DFT results

lanthanum arsenate (#141) was studied in GGA-PBEsol, where its formation energy per atom equals -2.43 eV atom⁻¹. As measured, LaAsO4 (P21/c) has a formation enthalpy of -1556.9 kJ/mol, or -2.6894 eV/atom (298 K).
Within Stillinger-Weber (force field), Cd2Zn2Se3Te (#6) is found to have a lowest optical phonon frequency at Γ (imaginary shown as negative) of 70.62 cm-1.
SrHOI (#186) was studied in GGA-PBEsol, where its lowest optical phonon frequency at Γ (imaginary shown as negative) equals 26.34 cm-1, its orientationally averaged electronic relative permittivity ε_r,∞ equals 3.615, its long-wavelength refractive index n_∞ averaged over polarisation directions equals 1.901 and its refractive index difference n_e − n_o equals -0.017.
Within GGA-PBEsol, BaCaMg (#107) (+1% biaxial strain in the (110) plane) is found to have a lowest optical phonon frequency at Γ (imaginary shown as negative) of 87.71 cm-1.
Li4OI2 (#139) (on the lattice of Li4OBr2) was studied in DFT-LDA (remark: without LO-TO splitting), where its ω_max(Γ) equals 649 cm-1.
Within r2SCAN+D3(BJ), PNO2F6 (#12) (at 3 GPa) is found to have a volume per atom of 10.5 Å^3/atom.
InGa2AlSb4 (#111) (+1% biaxial strain in the (001) plane) was studied in optB88-vdW, where its energy relative to the unstrained structure equals 1.227 meV/atom and its ⟨σ_∥⟩ (tension positive) equals 0.635 GPa.
LiAgAl2Te2Se2 (#5) was studied in PET-OMat-S (machine-learned potential), where its volume per atom equals 27.3 Å^3/atom.
LaIr (R-3m) (on the lattice of LaCo) was studied in r2SCAN meta-GGA, where its lowest optical phonon frequency at Γ (imaginary shown as negative) equals 72.17 cm-1.
Within GGA-PBEsol, LiAgTa2O6 (#146) (remark: doubtful: two programs disagree under PBEsol) is found to have a static dielectric constant ε_0 of 60.1.
BaCu4As2 (#65) (at 5 GPa) was studied in r2SCAN meta-GGA (remark: without LO-TO splitting), where its ω_max(Γ) equals 269 cm-1.
Y4GaN5 (#12) was studied in HSE06 hybrid DFT, where its D_calc equals 6.046 g/cm³, its ⟨d_NN⟩ equals 2.337 Å, its lattice constant a equals 11.14 Å, its lattice constant b equals 3.367 Å, its lattice parameter c equals 8.244 Å and its lattice parameter β (conventional cell) equals 118.4 degrees.
Al2GeS (#122) was studied in GGA-PBEsol (remark: without LO-TO splitting), where its ω_max(Γ) equals 388 cm-1.
Within PET-MAD-S 1.6 (machine-learned potential), L12 Cu3Al (#221) is found to have a formation energy per atom of -0.18 eV atom⁻¹. Measurements on Cu3Al (phase not stated) find a formation enthalpy of -16.8 kcal/mol (298 K).
Within GGA-PBEsol, SrCuGe (#194) (+0.8% biaxial strain in the (11-20) plane) (remark: without LO-TO splitting) is found to have an ω_max(Γ) of 228 cm-1.
Within PET-OMat-S (machine-learned potential), LiNbO3-type magnesium metasilicate is found to have a modulus of rigidity (Hill average) of 135.5 GPa, a Young's modulus (Voigt–Reuss–Hill average) of 335.7 GPa, an elastic constant C11 of 442.9 GPa, an elastic constant C12 of 146.9 GPa, an elastic constant C13 of 105.5 GPa and an elastic constant C33 of 347.8 GPa. As measured, MgSiO3 (Pnma) has a shear modulus of 172.9 GPa (polycrystal, Brillouin scattering). As measured, MgSiO3 (phase not stated) has a Young's modulus of 90 GPa (ceramic).
Ba5SeS3Te (#8) was studied in PET-MAD-S 1.6 (machine-learned potential), where its lowest optical phonon frequency at Γ (imaginary shown as negative) equals 57.03 cm-1.
Y3GaO (#221) was studied in GGA-PBEsol (remark: without LO-TO splitting), where its ω_max(Γ) equals 448 cm-1.
wurtzite BP (P63mc) (+1.5% biaxial strain in the (10-10) plane) was studied in PBEsol on HSE06 bands + spin-orbit coupling (remark: doubtful), where its directionally averaged electron mobility at 300 K equals 1636 cm2/V·s, its directionally averaged electron mobility in the plane of the applied strain at T = 300 K equals 1890 cm2/V·s, its μ_e,⊥(300 K) along the strain-plane normal equals 1129 cm2/V·s, its isotropically averaged hole mobility (T = 300 K) equals 3736 cm2/V·s, its mean μ_p within the strained plane at T = 300 K equals 2518 cm2/V·s and its 300 K hole mobility in the direction normal to the strained plane equals 6173 cm2/V·s. When unstrained BP (F-43m) is measured, the hole mobility is 70 cm²/(V s) (300 K). When unstrained BP (zincblende, F-43m) is measured, the electron mobility is 120 cm²/(V s).
Cd3GeN (#221) was studied in GGA-PBEsol, where its lowest optical phonon frequency at Γ (imaginary shown as negative) equals -35.45 cm-1.
Within PET-MAD-S 1.6 (machine-learned potential), Ti2MoWGe4Si4 (#21) is found to have a modulus of rigidity (Hill average) of 116.2 GPa, a Young's modulus (Voigt–Reuss–Hill average) of 279.2 GPa, a maximum zone-centre phonon frequency ω_max of the modelled cell of 380.5 cm-1, a ΔH_mix relative to TiWGe2Si2 (F222) and TiMoGe2Si2 (F222) of -0.632 meV/atom, a VRH Poisson's ratio of 0.201 and a polycrystalline longitudinal elastic wave velocity v_l of 6.433 km/s.
Within PET-OMAD-S (machine-learned potential), Zr3NbN4 (#139) is found to have a volume per atom of 11.5 Å^3/atom.
Within SOGGA, ordered Rb0.5K0.5F (#225) (remark: without LO-TO splitting) is found to have an ω_max(Γ) of 193 cm-1.
Within r2SCAN+D3(BJ), Sn2S2SeTe (#156) (+1% uniaxial strain along [1-100]) is found to have a density of states within about 0.2 eV of the Fermi energy of 0.177 states/eV per atom, an energy relative to the unstrained structure of 0.641 meV/atom and a uniaxial tensile stress (negative in compression) of 0.745 GPa.
Ba3TiZr2O9 (P-3m1) was studied in vdW-DF3-opt2, where its volume per atom equals 14.1 Å^3/atom.
Within PET-OMat-S (machine-learned potential), MnCo2Pd (#99) is found to have a volume per atom of 12.8 Å^3/atom.
Within optPBE-vdW, Mn2GaSi (P4/mmm) (on the lattice of Mn2AlSi) (remark: without LO-TO splitting) is found to have an ω_max(Γ) of 310 cm-1.
BaLaCu2Sn2 (#164) was studied in PBEsol+SOC, where its density of states within about 0.2 eV of the Fermi energy equals 0.451 states/eV per atom.
HfZrO (#156) (+3.6% shear strain between [0001] and [1-100]) was studied in GGA-PBEsol, where its electron-phonon interaction constant lambda equals 0.353 and its electron mean free path λ (300 K) equals 7.209 nm.
Within GGA-PBEsol, AgAlS2 (R-3m) is found to have a formation energy per atom of -0.75 eV atom⁻¹.
B4CO4 (I-4) was studied in r2SCAN meta-GGA (remark: doubtful: two programs disagree under PBEsol), where its c-axis lattice thermal conductivity at 300 K equals 126.0 W/(m·K).
LiRuBi2O6 (#146) was studied in rVV10 (remark: not the ground state), where its largest local magnetic moment (spin contribution) equals 1.887 μB.